With HSE06 hybrid DFT, we obtain for orthorhombic Ga1 In2 Te4 Tl1 in I222, No. 23 an E_form of -0.4 eV/atom. Experimentally, Ca2Ge (P63mc) has a volume of 31.39 Å³/atom (diffraction). Calculations on Ca2Ge in Pnma with r2SCANh yield an average volume per atom of 28 Å³ per atom. Calculations on monoclinic Ir3 O8 Sr2 in C2/m, No. 12 (double counting: following, kelvin: 600) with r2SCAN+DMFT at 600 K yield a proportion of states on the magnetic ions at the poorer edge of the DMFT band gap, defined as 0 if the gap is absent or set by a broad band of 0.00 %. With r2SCAN+U, we obtain for triclinic Mg1 O48 V16 Zn15 in P1, No. 1 (remark: the magnetic order is undecided) a net magnetic moment μ of 0.2 μB per atom.